Computed values

## tetragonal cerium orthovanadate (CeVO4) (I4_1/amd, No. 141)
DFT-r2SCAN results
cell length a: 7.387 Å
unit-cell parameter c: 6.464 Å
lab value: a = 7.4, c = 6.497 Å (powder)

## cubic LaFe4Sb12 (Im-3, No. 204)
revPBE+D3 results
aggregate shear modulus: 64.8 GPa
polycrystalline elastic modulus E: 160 GPa
isotropic Poisson ratio ν: 0.238
stiffness matrix element C11: 228 GPa
stiffness matrix element C12: 39.0 GPa
stiffness matrix element C13: 39.0 GPa
lab value: shear modulus 57 GPa (skutterudite, 298 K, 99% dense), Young's modulus 141 GPa (skutterudite, 298 K, 99% dense), Poisson's ratio 0.23 (skutterudite, 298 K, 99% dense)

## alpha-strontium metasilicate
vdW-DF3-opt2 results
cell length a: 12.316 Å
b lattice parameter: 7.134 Å
unit-cell parameter c: 10.916 Å
beta: 111.52 degrees
lab value: a = 12.305, b = 7.129, c = 10.861 Å (single crystal, single-crystal diffraction, on the paper's own axes)

## wüstite (ferrous oxide), lattice parameters and atomic positions from r2SCAN+U
PBEsol with its own U and V results
calculated bandgap energy: 2.41 eV

## orthorhombic K2CuNbS4 (Fddd, No. 70)
DFT-PBEsol results
cell volume per atom: 25.5 Å^3/atom
lab value: volume 26.50 Å³/atom (diffraction)

## CdI2-type cobalt dibromide
PBE+D3 results
remark: D3 may have made this false; in its own antiferromagnetic order
total magnetic moment per atom: 0.00 μ_B/atom

## DyAs (Fm-3m)
optB88-vdW results
enthalpy of formation: -1.62 eV per atom
lab value: formation enthalpy -78.1 kcal/mol (NaCl structure)

## Pb4V2O4(Se2O5)(SeO3)4 (Fdd2)
r2SCANh results
enthalpy of formation: -1.34 eV per atom

## orthorhombic Ba2InSbSe5 (Cmc2_1, No. 36)
LAK results
cell volume per atom: 32.1 Å^3/atom
lab value: volume 29.56 Å³/atom (153 K, diffraction)

## orthorhombic Rb2CuVS4 (Fddd, No. 70)
HSEsol results
calculated minimum direct band gap: 2.62 eV

## tetragonal Mn2Sb (P4/nmm)
HSE06, corrected for spin-orbit coupling results
enthalpy of formation: -0.20 eV per atom
lab value: formation enthalpy -7.8 kcal/mol (298 K)

## cristobalite-type boron phosphate (I-4, No. 82)
r2SCAN0 results
calculated bandgap energy: 10.83 eV

## orthorhombic Bi2Fe4O9 (Pbam, No. 55)
LAK results
cell length a: 8.107 Å
b lattice parameter: 8.548 Å
unit-cell parameter c: 6.061 Å
lab value: a = 7.976, b = 8.444, c = 6.006 Å (orthorhombic Pbam, 300 K, neutron powder diffraction, on the paper's own axes)

## zinc-blende InP (F-43m)
AM05 results
cell volume per atom: 25.5 Å^3/atom
lab value: volume 25.27 Å³/atom (diffraction)

## C15 ZrCr2 (Fd-3m, No. 227)
DFT-PBEsol results
aggregate shear modulus: 56.5 GPa
polycrystalline elastic modulus E: 154 GPa
isotropic Poisson ratio ν: 0.367
stiffness matrix element C11: 265 GPa
stiffness matrix element C12: 159 GPa
stiffness matrix element C13: 159 GPa

## orthorhombic gadolinium aluminate
BLYP results
ε∞: 4.41